crystal  space group  theory  formation energy [eV atom⁻¹]  experiment
ordered PtGe0.5Si0.5  No. 31  PET-OMat-S (machine-learned potential)  -0.56  -
cesium dichloroiodide  No. 166  MACE-MPA-0 (machine-learned potential)  -1.28  formation enthalpy -511 kJ/mol (powder, reaction calorimetry with aqueous silver nitrate)
ordered Cs0.5K0.5F  No. 123  PBE  -2.66  -
Zr3CN2  No. 71  PET-OMAD-S (machine-learned potential)  -1.68  -
InGaAl2Sb4  Pm  PBEsol  -0.08  -
BaSnS2  No. 14  LDA  -1.42  -
NaInTe2  I4/mcm  PBEsol  -0.56  -
Ge7C  No. 8  LDA  0.29  -